First-principles data

At the PBEsol level, CaCu5-type LaCo$_{5}$ (No. 191) (+1% [1$\bar{1}$00] uniaxial strain, lateral dimensions fixed) shows an average DOS within approximately ±0.2 eV of the Fermi level of 1.590 states/eV per atom, a spin polarization near the Fermi level of -79.77 %, a maximum site-projected spin moment of 1.498 μB, a strain energy E$_{s}$ of 0.670 meV per atom and a uniaxial stress (+ tensile, − compressive) of 1.738 GPa. In experiments on unstrained LaCo5 (P6/mmm), the ordered moment is 1.76 μB (for Co, 293 K, time-of-flight neutron powder diffraction).

According to revPBE, niobium monophosphide (No. 216) has an average DOS within approximately ±0.2 eV of the Fermi level of 1.109 states/eV per atom, an average Fermi velocity of 2.908 10⁵ m/s and an energy per atom referenced to the I41md structure of 921.5 meV per atom.

At the PBE level, CaCu5-type SrPt$_{5}$ shows an average DOS within approximately ±0.2 eV of the Fermi level of 0.623 states/eV per atom.

According to r2SCAN, Gd$_{2}$SeTe (No. 166) has an average DOS within approximately ±0.2 eV of the Fermi level of 0.502 states/eV per atom, an average Fermi velocity of 3.966 10⁵ m/s and a maximum site-projected spin moment of 6.839 μB.

At the PBE level, anti-CdI2-type ditantalum carbide (-1% equibiaxial strain in (0001)) shows an average DOS within approximately ±0.2 eV of the Fermi level of 0.232 states/eV per atom, a strain energy E$_{s}$ of 4.950 meV per atom and an average in-plane normal stress (+ tensile, − compressive) of -5.701 GPa.

According to PBE+SOC, TaGe2 (I4/mmm) (on the lattice of MoGe2) has an average DOS within approximately ±0.2 eV of the Fermi level of 0.253 states/eV per atom and an average Fermi velocity of 8.127 10⁵ m/s.

According to r2SCAN, ZrOTe (No. 115) (remark: doubtful) has an average DOS within approximately ±0.2 eV of the Fermi level of 0.178 states/eV per atom.

According to rev-vdW-DF2, Pt$_{3}$PdGeSi$_{3}$ (No. 6) (+0.5% equibiaxial strain in (010)) has an average DOS within approximately ±0.2 eV of the Fermi level of 0.256 states/eV per atom, a strain energy E$_{s}$ of 0.509 meV per atom and an average in-plane normal stress (+ tensile, − compressive) of 0.994 GPa.

At the PBEsol level, a two-dimensional (2D) nanosheet of FeGaO$_{2}$Cl$_{2}$ (remark: not the ground state) shows an average DOS within approximately ±0.2 eV of the Fermi level of 0.493 states/eV per atom, a spin polarization near the Fermi level of -32.15 % and a maximum site-projected spin moment of 3.686 μB.

At the r²SCAN+rVV10 level, FePtNi2 (Fm-3m) (remark: doubtful: a missing or small moment may come from starting with too little spin, or none) shows an average DOS within approximately ±0.2 eV of the Fermi level of 2.039 states/eV per atom and an average Fermi velocity of 2.006 10⁵ m/s.

At the revPBE level, GaAlNAs (P3m1) (+2% biaxial strain in the (0001) plane) shows an average DOS within approximately ±0.2 eV of the Fermi level of 0.134 states/eV per atom, a strain energy E$_{s}$ of 6.498 meV per atom and an average in-plane normal stress (+ tensile, − compressive) of 2.868 GPa.

At the PBEsol level, CoNi$_{3}$GeSi$_{3}$ (No. 6) shows an average DOS within approximately ±0.2 eV of the Fermi level of 0.288 states/eV per atom.

At the vdW-DF-cx level, tungsten mononitride (No. 194) shows an average DOS within approximately ±0.2 eV of the Fermi level of 0.403 states/eV per atom and an average Fermi velocity of 7.980 10⁵ m/s.

According to r2SCAN, AlWMo$_{2}$ (No. 10) ((100) in-plane biaxial strain of +1.6%, no out-of-plane cell relaxation) has an average DOS within approximately ±0.2 eV of the Fermi level of 0.638 states/eV per atom, an average Fermi velocity of 4.327 10⁵ m/s, a strain energy E$_{s}$ of 13.15 meV per atom and an average in-plane normal stress (+ tensile, − compressive) of 8.491 GPa.

According to PBEsol, Y$_{2}$PdInSn$_{4}$ (No. 123) has an average DOS within approximately ±0.2 eV of the Fermi level of 0.481 states/eV per atom.

According to PBEsol, Ta$_{2}$Nb$_{2}$VN$_{5}$ (No. 44) has an average DOS within approximately ±0.2 eV of the Fermi level of 0.431 states/eV per atom.